At the r²SCAN level, As4 Ni3 Pt1 Ti3 (Cm) shows a cell volume per atom of 16.4 A^3/atom. At the LAK level, Bi2 Ga1 Pb1 (Fm-3m) shows a cell volume per atom of 32.4 A^3/atom. At the r²SCAN level, C5 Ge1 Si5 Sn1 (Pmm2) shows a cell volume per atom of 12.6 A^3/atom. At the HSE level, BeCdHgTe3 (P3m1) shows a cell volume per atom of 30.9 A^3/atom. According to GGA-PBEsol, Co1 Ga1 Ge1 (P4/nmm) (biaxially strained by -2.4% in the (001) plane) has a cell volume per atom of 13.5 A^3/atom. According to MACE-MPA-0 (machine-learned potential), Cd1 Ge1 O4 Zn2 (P2/m) has a cell volume per atom of 11.8 A^3/atom. According to HSE, C2 Ge1 Sn1 Zr2 (I-4m2) has a cell volume per atom of 19.2 A^3/atom. According to PET-MAD-S 1.6 (machine-learned potential), C14H18Br2At2N2 (P-1) (external pressure of 4.5 GPa) has a cell volume per atom of 9.9 A^3/atom. At the GGA-PBEsol level, Ge2 Ti1 (I4/mmm) shows a cell volume per atom of 15.7 A^3/atom. Measurements on Ge2 Ti1 (Fddd) find a volume of 15.97 Å³/atom (diffraction). According to r2SCAN+D3(BJ), C6H4BrNO2 (P1) (external pressure of 2 GPa) has a cell volume per atom of 10.3 A^3/atom. At the GGA-PBEsol level, Al1 In1 Te3 (Pm-3m) shows a cell volume per atom of 30.0 A^3/atom. At the r²SCAN level, ZnAg3 (Pm-3m) shows a cell volume per atom of 16.6 A^3/atom. At the SevenNet-l3i5 (machine-learned potential) level, Sr2Pd4As3 (I-4m2) (at 6 GPa) shows a cell volume per atom of 20.1 A^3/atom. According to r²SCAN, NiAs-type TiTe (external pressure of 1.5 GPa) has a cell volume per atom of 21.0 A^3/atom. In experiments on TiTe (P63/mmc) at ambient pressure, the volume is 20.34 Å³/atom (diffraction). At the HSE level, F1 Si1 Sr1 (R-3m) shows a cell volume per atom of 20.1 A^3/atom. At the r²SCAN level, N1 O1 Zr6 (R-3) shows a cell volume per atom of 18.1 A^3/atom. According to r²SCAN, BaTaNO2 (P4/mmm) has a cell volume per atom of 13.8 A^3/atom. According to PET-OMat-S (machine-learned potential), Pt3 Ti1 (Pmmn) has a cell volume per atom of 15.4 A^3/atom. Experimentally, Pt3 Ti1 (P-3m1) has a volume of 14.61 Å³/atom (diffraction). According to r2SCAN+rVV10, Al6 Ni1 Pt1 Ti4 (Imm2) has a cell volume per atom of 15.0 A^3/atom. At the r²SCAN level, Be1 Se2 Te2 Zn3 (Pmm2) shows a cell volume per atom of 24.1 A^3/atom. At the vdW-DF2 level, Se1 Sn2 Ta1 Te7 V1 (Pm) (external pressure of 4 GPa) shows a cell volume per atom of 30.5 A^3/atom. According to r²SCAN, CsCl-type MnRh has a cell volume per atom of 13.8 A^3/atom. As measured, it has a volume of 14.20 Å³/atom (diffraction). According to GGA-PBEsol, Hf3SnC4 (Pm) has a cell volume per atom of 13.5 A^3/atom. At the GGA-PBEsol level, Co2 Ga2 Sn1 (P-3m1) shows a cell volume per atom of 14.7 A^3/atom.